Simulation summary

Formula; Space group; System; Functional; Shear modulus [GPa]; Young's modulus (Y) [GPa]; experimental value
CoRuO4 (cobalt ruthenium oxide); Cmmm; -; r²SCAN; 130.2; 337; -
breithauptite (nickel antimonide); P63/mmc; -; r²SCAN; 59; 153; -
beta-DyAl3; R-3m; -; r²SCAN; 66; 157; -
CuFeO3 (copper iron oxide); R-3; -; r²SCAN+U; 91; 239; -
SrScGe (strontium scandium germanide); I4/mmm; spin-restricted; r²SCAN; 38.5; 90; -
KPrSiS4; P21; -; r²SCAN; 14; 35; -
cubic perovskite RbSrCl3; -; -; r²SCAN+rVV10; 11; 29; -
KSc2F7; Cmmm; -; r²SCAN+rVV10; 39; 103; -
ZnInPSe; R3m; -; r²SCAN+rVV10; 30; 79; -
Be2SiC2; P-4m2; -; r²SCAN; 232; 513; -
CaFe3Ti4O12 (calcium iron titanium oxide); Im-3; -; r²SCAN+U; 113; 288; -
Y3Ni6In2; Im-3m; -; r²SCAN; 48; 123; -
Pb5ZrTi4O15; P4; -; r²SCAN+rVV10; 55; 141; -
NbFeGe (niobium iron germanide); P-62m; -; r²SCAN; 86; 221; -
FeAlSi2; Cmcm; -; r²SCAN; 98; 246; -
monoclinic double perovskite Sr2CaMoO6; -; -; r²SCAN; 63; 163; -
Ti2Ni-type Hf2Co; -; -; LDA; 46; 125; -
gupeiite (triiron silicide); -; -; r²SCAN; 50; 137; shear modulus = 88 GPa (experimental value quoted from Rausch and Kayser), Young's modulus = 228 GPa (experimental value quoted from Rausch and Kayser)
RbIn4 intermetallic; I4/mmm; -; r²SCAN; 16; 40; -
Y2CSe; P63/mmc; -; r²SCAN; 73; 177; -
perovskite potassium vanadium trifluoride; -; -; r²SCAN+U; 38; 97; -
Na2Cd(SO4)2·2H2O; P21/c; -; r²SCAN+rVV10; 20; 53; -
Co3Si (cobalt silicide); P63/mmc; -; revTPSS; 127; 333; -
Rb2V3O8 (rubidium vanadium oxide); P4bm; -; r²SCAN+U; 21; 55; -